* PtTl2Cl6 (space group Fm-3m), gap: HSE06, wavelength: 589, thickness: 500: r²SCAN+rVV10 with independent particles and HSE06's gap, where absorption reaches 1 per μm (remark: by direct transitions alone, 0.87 eV above the indirect gap) photon energy at α = 1 × 10⁴ cm⁻¹ 3.44 eV
* Pr3Ta2N6 (space group I4/mmm): r2SCAN meta-GGA volume per atom 14.9 Å3/atom
* Li2HgGeTe4 (space group I-4): the Wannier-Mott model (on r²SCAN's masses and permittivity) excitonic binding energy EB from the Mott–Wannier model 0.039 eV, Wannier-Mott exciton radius 24.4 Å
* VAgK2Se4 (space group Fddd): r²SCAN+rVV10 (remark: without LO-TO splitting) ω_max(Γ) 372 1/cm
* ScBa2F7 (space group Immm): r2SCAN meta-GGA volumetric mass density 5.12 g/cm^3, signed distance to the hull of all other phases (positive above) 127 meV/atom, cohesive energy 5.56 eV per atom
* avogadrite (KBF4) (space group Pnma): r²SCAN+rVV10 magnetization M 0.00 μ_B/atom
* ilmenite-type SnMnO3 (space group R-3): r²SCAN+U volumetric mass density 6.08 g/cm^3, signed distance to the hull of all other phases (positive above) 1 meV/atom
* AlAgLi2 (space group Fm-3m): r2SCAN meta-GGA volume per atom 15.1 Å3/atom; vs lab value: AlAgLi2 (F-43m): volume 16.00 Å³/atom (diffraction)
* Na11Hg2Cd2 (space group C222): r2SCAN meta-GGA volume per atom 31.4 Å3/atom
* 2H-NbSe2 (space group P63/mmc): r²SCAN+D4 volumetric mass density 6.13 g/cm^3, signed distance to the hull of all other phases (positive above) -51 meV/atom, total DOS at the Fermi energy 0.32 per eV per atom; vs lab value: density 6.3 g/cm³ (2H)
* Mn2MgF6 (space group R3): PBE+U volumetric mass density 3.20 g/cm^3
* InGe2SbTe5 (space group P3m1): r²SCAN, with a core hole average Ge 3d5/2 binding energy (core-hole method) 29.69 eV, range of Ge 3d5/2 core-level binding energies across sites 0.12 eV
* Sn4BaTe5 (space group I4/mmm): HSE06 hybrid DFT calculated Eg^dir 0.73 eV
* GaVTi (space group Cmcm): DFT (PBE) volume per atom 15.3 Å3/atom
* HgGaF4 (space group P21/c): HSE06 hybrid DFT calculated band-gap energy 4.17 eV
* Al3SrSi (space group P4/mmm): r2SCAN meta-GGA magnetization M 0.00 μ_B/atom
* Zn4RbAs3 (space group R-3m): r²SCAN+rVV10 calculated Kane energy parameter of the lowest vertical band-to-band transition 0.84 eV, calculated blueshift of the optical absorption onset from the electronic band gap 0.88 eV
* YRh2Zn3 (space group P6/mmm): r2SCAN meta-GGA maximum zone-center phonon frequency without the nonanalytic correction 261 1/cm, frequency of the lowest-lying optical mode 93 1/cm, frequency ω for in-phase motion of yttrium and its periodic copies 111 1/cm
* WK2O4 (space group C2/m): r2SCAN meta-GGA ε(0) 7.1
* NaSrBiF6 (space group P3): HSE06 hybrid DFT ΔHf -3.10 eV per atom
* HfTe3 (space group P21/m): r²SCAN+rVV10 volume per atom 29.1 Å3/atom
* Pb2Pt3Te2 (space group P-3m1): r²SCAN+rVV10 magnetization M 0.00 μ_B/atom
* AuCu3-type In3Th: r2SCAN meta-GGA electrical resistivity due to phonon scattering at room temperature in the direction of highest conductivity, calculated with r²SCAN 9.44 μΩ-cm, r2SCAN electrical resistivity anisotropy ratio (max/min) 1, electrical resistivity due to phonon scattering at 77 K, calculated with Ziman's formula and the r2SCAN functional 1.98 μΩ-cm, phonon-limited (1/ρ)(dρ/dT) at room temperature from r2SCAN 0.34 % per K, electron transport lifetime τtr at room temperature (Drude model, r2SCAN) 12.3 fs, ħω_p (r²SCAN) 6.50 eV
* Pt2RbSe3 (space group R-3m): Boltzmann equation in r²SCAN+rVV10 r2SCAN BTE lattice thermal conductivity at room temperature, averaged over x, y and z 2.71 W/m·K